Task: estimate the PET-OMAD-S (machine-learned potential) result for Ti3CoPt2Si3 in P3m1 (+2% biaxial strain in the (0001) plane).
Answer: V/N 16 Å³ per atom

Task: estimate the LDA result for Ni₃Ta₄ in P6/mmm.
Answer: density of states within about 0.2 eV of the Fermi energy 0.886 states/eV per atom

Q: What does r2SCAN give for SiGe₄ in R3̄m (+2% biaxial strain parallel to (112̄0), zero out-of-plane strain)?
A: The computed direct gap Eg,dir is 0.204 eV.
Experimentally, Si0.2Ge0.8 (hexagonal (lonsdaleite, 2H) random alloy, P63/mmc) has a band gap of 0.57 eV (nanostructure, 4 K, photoluminescence).

Task: estimate the vdW-DF-C09 result for AuCuNi₂S₈ in C2/m.
Answer: density of states within about 0.4 eV of the Fermi energy 0.445 states/eV per atom